formula, symmetry, case, theory, remark, result, measured
ordered Mg1.75Cd0.25Rh, #74, well-separated dopants, DFT (PBEsol), -, density of states within about 0.4 eV of the Fermi energy 0.443 states/eV per atom; E_int of the pair (< 0 for attraction) 0.007 eV, -
Sn4GeSi7, #8, "neutral missing silicon atom (VSi) (site 2 of 7), supercell of 36 atoms", MS-B86bl, -, density of states within about 0.4 eV of the Fermi energy 0.157 states/eV per atom, -
Yb2Sb4O8BrCl, #139, -, rSCAN, -, density of states within about 0.4 eV of the Fermi energy 0.282 states/eV per atom, -
RuSn8, #189, -, DFT (PBEsol), -, density of states within about 0.4 eV of the Fermi energy 0.552 states/eV per atom, -
Ti2PtNiCu2Al2, #115, -, DFT (PBEsol), -, density of states within about 0.4 eV of the Fermi energy 0.480 states/eV per atom, -
Ti6GaSn2, #157, -, DFT-LDA, -, density of states within about 0.4 eV of the Fermi energy 0.991 states/eV per atom, -
Sc3HfC2S2, #156, -, HSEsol, -, density of states within about 0.4 eV of the Fermi energy 0.217 states/eV per atom, -
TaW3S2Se6, #156, "arsenic atom occupying a sulfur lattice site (AsS) (site 2 of 2), site fraction 1/6", r2SCAN+D3(BJ), -, density of states within about 0.4 eV of the Fermi energy 0.290 states/eV per atom, -
Y5Ge3, #193, -, MS-PBEl, -, density of states within about 0.4 eV of the Fermi energy 0.558 states/eV per atom, -
W2TiMoSe8, #25, "bromine atom occupying a selenium lattice site (BrSe) (next to 1 Mo and 2 W), site fraction 1/16", r2SCAN+SOC, -, density of states within about 0.4 eV of the Fermi energy 0.344 states/eV per atom, -
Sc3Fe8Ga, #8, "osmium atom occupying an iron lattice site (OsFe) (site 1 of 4), site fraction 1/24", r2SCAN meta-GGA, -, density of states within about 0.4 eV of the Fermi energy 0.700 states/eV per atom; electron spin polarization in an energy window around E_F -32.31 %; total spin moment per cell 46.02 μ_B; largest local spin magnetic moment μ_spin 2.558 μ_B, -
Ta3MoC2, #156, "neutral missing tantalum atom (VTa) (site 1 of 3), supercell of 24 atoms", DFT (PBEsol), -, density of states within about 0.4 eV of the Fermi energy 0.421 states/eV per atom, -
LaAl3Ge2, #194, "neutral missing germanium atom (VGe), supercell of 48 atoms", r2SCAN meta-GGA, -, density of states within about 0.4 eV of the Fermi energy 0.402 states/eV per atom, -
Zr2Pt2Te2SSe5, #6, -, vdW-DF-cx, -, density of states within about 0.4 eV of the Fermi energy 0.181 states/eV per atom, -
Fe5Co, #123, -, SCAN+rVV10, -, density of states within about 0.4 eV of the Fermi energy 0.624 states/eV per atom; electron spin polarization in an energy window around E_F -24.68 %; largest local spin magnetic moment μ_spin 2.723 μ_B, -
Lu2PdPtSi2, #7, -, r2SCAN meta-GGA, -, density of states within about 0.4 eV of the Fermi energy 0.512 states/eV per atom; ΔE_mix vs. I41md LuPtSi and I41md LuPdSi -0.732 meV atom⁻¹, -
ScAl2, #194, -, TASK, -, density of states within about 0.4 eV of the Fermi energy 0.485 states/eV per atom, -
IrRh3, I4/mmm, "Ru substituting for Rh (site 1 of 2), 1 in 24", DFT (PBEsol), -, density of states within about 0.4 eV of the Fermi energy 1.180 states/eV per atom, -
HgCr2Se4, #141, -, r2SCAN meta-GGA, -, density of states within about 0.4 eV of the Fermi energy 0.094 states/eV per atom; electron spin polarization in an energy window around E_F 60.19 %; largest local spin magnetic moment μ_spin 3.074 μ_B, "HgCr2Se4 (Fd-3m): ordered moment = 3 μB (for Cr, 2 K, saturation magnetization per Cr ion)"
Nb10Si7, #162, -, r2SCAN meta-GGA, -, density of states within about 0.4 eV of the Fermi energy 0.466 states/eV per atom, -
Zr3Co2In3, #157, -, GAM, -, density of states within about 0.4 eV of the Fermi energy 0.693 states/eV per atom, -
Hf6ZrNbN8, #156, "carbon atom occupying a nitrogen lattice site (CN) (site 7 of 8), x_C = 12.5%", r2SCAN+rVV10, -, density of states within about 0.4 eV of the Fermi energy 0.242 states/eV per atom, -
purple plague (AuAl2), Fm-3m, "Pt substituting for Al, 1 in 16", r2SCAN meta-GGA, -, density of states within about 0.4 eV of the Fermi energy 0.329 states/eV per atom, -
SrZn3Ga9, P-1, "neutral Ga vacancy (next to 8 Ga, 2 Sr and 2 Zn), 26-atom cell", WC, -, density of states within about 0.4 eV of the Fermi energy 0.354 states/eV per atom, -
Sc5SiSe4, #87, -, AM05, -, density of states within about 0.4 eV of the Fermi energy 0.484 states/eV per atom, -
face-centered cubic Au, -, "tungsten at a substitutional site (WAu), site fraction 1/27", DFT (PBEsol), -, density of states within about 0.4 eV of the Fermi energy 0.507 states/eV per atom, -
Fe7Al4Ge6, #229, "copper atom occupying an iron lattice site (CuFe) (6-fold site), site fraction 1/14", r2SCAN+rVV10, doubtful, density of states within about 0.4 eV of the Fermi energy 0.429 states/eV per atom; electron spin polarization in an energy window around E_F -29.61 %; total spin moment per cell 18.25 μ_B; largest local spin magnetic moment μ_spin 1.901 μ_B, -
Ca2FeN2, #12, "phosphorus atom occupying a nitrogen lattice site (PN) (next to 2 Fe), site fraction 1/12", DFT (PBEsol), not the ground state, density of states within about 0.4 eV of the Fermi energy 0.379 states/eV per atom; electron spin polarization in an energy window around E_F -4.37 %; total spin moment per cell 11.59 μ_B; largest local spin magnetic moment μ_spin 1.450 μ_B, -
Pd2Sn, Pnma, "Ti substituting for Sn, 1 in 8", DFT (PBEsol), -, density of states within about 0.4 eV of the Fermi energy 0.417 states/eV per atom, -
ZrTl2Ga, #69, -, r2SCAN meta-GGA, -, density of states within about 0.4 eV of the Fermi energy 0.345 states/eV per atom; Hill shear modulus 41.83 GPa; isotropic Young's modulus in the Voigt–Reuss–Hill (VRH) scheme 106.9 GPa; Poisson's ratio ν_H in the Hill approximation 0.278; longitudinal wave speed c_L in a polycrystal 3.551 km s⁻¹; transverse elastic wave velocity in the polycrystal 1.968 km s⁻¹, -
TaMo4S10, #8, -, r2SCAN+SOC, -, density of states within about 0.4 eV of the Fermi energy 0.208 states/eV per atom, -
Ti2MoNi9, #123, "neutral missing nickel atom (VNi) (site 1 of 4), supercell of 48 atoms", DFT (PBEsol), -, density of states within about 0.4 eV of the Fermi energy 0.993 states/eV per atom, -